Calculated properties

Crystal, Space group, System, Functional, Calculated band gap [eV], lab value
HfNb2N3, P4/mmm, -, DFT-PBE, 0.00, -
TiNi5, F-43m, -, DFT-PBEsol, 0.00, -
In8P7As, "Cm, #8", (010)-plane biaxial strain: -3%, HSE06@PBE, 1.14, -
LaLuY2O6, "P3m1, #156", (0001)-plane biaxial strain: -1.5%, HSE06@PBE, 5.89, -
Pb5C3Ge2, "I-4m2, #119", at 3 gigapascals, DFT (r2SCAN), 0.00, -
GaB7N6P2, "Cm, #8", -, PBE+D3(BJ), 0.00, -
Al2GeSiO7, Cm, -0.5% biaxial strain in the (001) plane, HSE06@PBE, 5.31, -
HgBa2CdO4, "P4/mmm, #123", -, DFT-PBE, 0.00, -
GeSc2Se2Te2, "I-4m2, #119", -, hybrid DFT (HSE06), 0.95, -
wurtzite BeO, -, "+1.6% [0001] uniaxial strain, lateral dimensions fixed", GW (G0W0 from LDA), 10.49, "unstrained BeO (wurtzite, P63mc): band gap = 10.6 eV"
Ba2ScTaO6, P4/mmm, on the lattice of Ba2AlTaO6, revPBE, 1.03, "unstrained Ba2ScTaO6 (Fm-3m): band gap = 4.66 eV (powder, diffuse reflectance)"
PbSiSb2, "R3m, #160", at 2 gigapascals, rev-vdW-DF2, 0.00, -
Ge2SeTe, "R-3m, #166", -, DFT-PBE, 0.42, -
Be4TeO7, "F-43m, #216", (111)-plane biaxial strain: -1.5%, HSE06@PBE, 3.46, -
SnS2, I-42d, -, hybrid DFT (HSE06), 2.64, "SnS2 (hexagonal, P-3m1): band gap = 2.3 eV"
Zn2STe, P3m1, -1.5% uniaxial strain along [1-100], HSE06@PBE, 0.99, unstrained ZnS0.5Te0.5 (alloy): band gap = 2.36 eV
ZrS2, P-3m1, -, DFT (r2SCAN), 0.96, band gap = 1.7 eV
Ag3In3SnSb, "Pmm2, #25", -2.4% axial strain in the [010] direction, DFT-PBEsol, 0.00, -
In2GaAlAs4, "P-4m2, #115", -, B3PW91, 1.37, -
GaB3N2As2, Pmm2, on the lattice of GaB3N2P2, DFT (LDA), 0.16, -
TiSi2O6, C222, +3% shear strain between [001] and [100], DFT-PBE, 4.09, -
Zr4CAs4, "I4/mmm, #139", (001)-plane biaxial strain: -3.6%, DFT-PBE, 0.00, -
VMo3Ge4Si4, "Imm2, #44", -, DFT-PBEsol, 0.00, -
TlI-type AgCl, Cmcm, -, HSE06@PBE, 1.81, AgCl (Fm-3m): band gap = 3.33 eV
SnSi3C4, Amm2, "+1.6% uniaxial strain along [100], other dimensions held", HSE06@PBE, 1.83, -
SnC, "P63mc, #186", -, HSE06@PBE, 1.48, -
InSn, "Pm-3m, #221", -, DFT-PBEsol, 0.00, "InSn (phase not stated): band gap = 0 eV (a metal, no gap)"
α-cristobalite GeO2, P41212, "+1% uniaxial strain along [110], other dimensions held", DFT (LDA), 3.03, "unstrained GeO2 (rutile, P42/mnm): band gap = 4.68 eV"
WReS2Se2, "P-6m2, #187", (0001)-plane biaxial strain: +0.75%, r2SCAN+rVV10, 0.00, -
Ba8As4OH2, "I4/mmm, #139", -, HSE06+D3(BJ), 1.20, -
HfNiGe2Si2, C2, at 5 GPa, DFT (LDA), 0.00, -
Al5GaP6, "P31m, #157", -, DFT-PBEsol, 1.61, -